When O₄SiSn (Cmmm) (+0.5% uniaxial strain along [001]) is calculated with DFT (PBE), the static dielectric constant is 14.3.
We ran DFT (PBEsol) on BLiO₂ (I-42d) (-1.5% uniaxial strain along [001]) (remark: doubtful: the pseudopotential, basis or grid may have caused an error) and found that its static dielectric constant is 8.0.
When MgO₂Zn (P-4m2) (+1% biaxial strain in the (001) plane) is calculated with DFT (PBE), the static dielectric constant is 7.8.
We ran DFT (PBEsol) on C₂SiSn (P-4m2) (+1% biaxial strain in the (100) plane, other dimensions held) and found that its static dielectric constant is 12.5.
We ran DFT (PBE) on GaAlN2 (P3m1) and found that its static dielectric constant is 9.7.
When Na3OI (Pm-3m) is calculated with DFT (PBE), the static dielectric constant is 8.3.
When H₄Li₂Pd (I4/mmm) (-3% biaxial strain in the (001) plane) is calculated with DFT (PBE), the static dielectric constant is 9.3.
When half-Heusler PtSnTi (+1.5% biaxial strain in the (001) plane) is calculated with DFT (PBEsol), the static dielectric constant is 25.9.
In experiments on unstrained HfTiO4 (alloy, Pbcn), the static permittivity is 33 (293 K, dielectric measurement at 1 kHz). When HfTiO4 (Pmc21) (-1.5% biaxial strain in the (100) plane) is calculated with DFT (PBEsol), the static dielectric constant is 17.4.
Experimentally, Hf0.5Zr0.5O2 (orthorhombic Pca2_1 (ferroelectric), Pca21) has a static permittivity of 32 (film, 10 nm, 300 K, capacitance-electric field measurement). When HfO₄Zr (Cmmm) is calculated with DFT (PBEsol), the static dielectric constant is 30.3.
We ran DFT (PBE) on rosiaite (O₆PbSb₂) (at 4.5 GPa) and found that its static dielectric constant is 14.2.
We ran DFT (PBEsol) on BaSO3 (P21/m) and found that its static dielectric constant is 9.0.
We ran DFT (PBEsol) on N₂NbTa (Imm2) (remark: doubtful) and found that its static dielectric constant is 24.6.
We ran DFT (PBEsol) on MgO₆P₂ (P4₂/mnm) and found that its static dielectric constant is 17.5.
When Mg₂O₃Zn (P-3m1) (-1.2% uniaxial strain along [0001]) is calculated with DFT (PBE), the static dielectric constant is 14.9.
When stannite-type CuGaS₄Zn₂ is calculated with DFT (PBEsol), the static dielectric constant is 9.8.
Experimentally, MgN2Si (Pna21) has a static permittivity of 9.5 (powder). When MgN₂Si (R-3m) is calculated with DFT (PBEsol), the static dielectric constant is 15.6.
When O₆Sc₂SrTi (Imm2) (on the lattice of BaSc2TiO6) is calculated with DFT (PBEsol), the static dielectric constant is 21.9.
We ran DFT (PBEsol) on α-HScO2 (Pnma) and found that its static dielectric constant is 13.6.
We ran r2SCAN+D4 on B₂Te₅ (I4/m) (remark: doubtful) and found that its static dielectric constant is 21.9.
In experiments on CdF2 (Fm-3m), the static permittivity is 8.33 (300 K, at 0.1-10 MHz). We ran DFT (PBEsol) on fluorite CdF₂ and found that its static dielectric constant is 8.1.
We ran r2SCAN+D3(BJ) on HLiO (P4/nmm) (-2.4% uniaxial strain along [110], other dimensions held) and found that its static dielectric constant is 7.0.
As measured, unstrained La2O3 (P-3m1) has a static permittivity of 30 (approximate). When hexagonal La₂O₃ (P-3m1) (+2.25% biaxial strain in the (0001) plane) is calculated with DFT (PBEsol), the static dielectric constant is 29.8.
When CdCl₆Mg₂ (C2/m) is calculated with PBE+D3(BJ), the static dielectric constant is 6.0.
We ran DFT (PBEsol) on C₄Si₃Sn (P3m1) (-1.5% biaxial strain in the (0001) plane) and found that its static dielectric constant is 11.3.
Measurements on unstrained O2Zr (phase not stated) find a static permittivity of 25 (approximate value). We ran r2SCAN meta-GGA on anatase-type O₂Zr (-1% biaxial strain in the (001) plane) and found that its static dielectric constant is 14.3.
We ran PBE+D3(BJ) on MoS₃SeW (P3m1) (+1% biaxial strain in the (0001) plane) and found that its static dielectric constant is 12.9.
In the lab, unstrained CdS (P63mc) shows a static permittivity of 8.9 (300 K). We ran DFT (PBEsol) on hexagonal CdS (-1.6% uniaxial strain along [11-20]) (remark: doubtful) and found that its static dielectric constant is 9.6.
We ran DFT (PBEsol) on BaO₆SnTi₂ (Imm2) and found that its static dielectric constant is 115.6.
When MoS₄W (P-6m2) (+0.75% biaxial strain in the (0001) plane) is calculated with PBE+D3(BJ), the static dielectric constant is 12.4.
In experiments on BN (phase not stated), the static permittivity is 4.1 (bulk material). We ran DFT-LDA on w-BN and found that its static dielectric constant is 6.7.
We ran DFT (PBE) on AlN₂Y (C2/m) and found that its static dielectric constant is 13.3.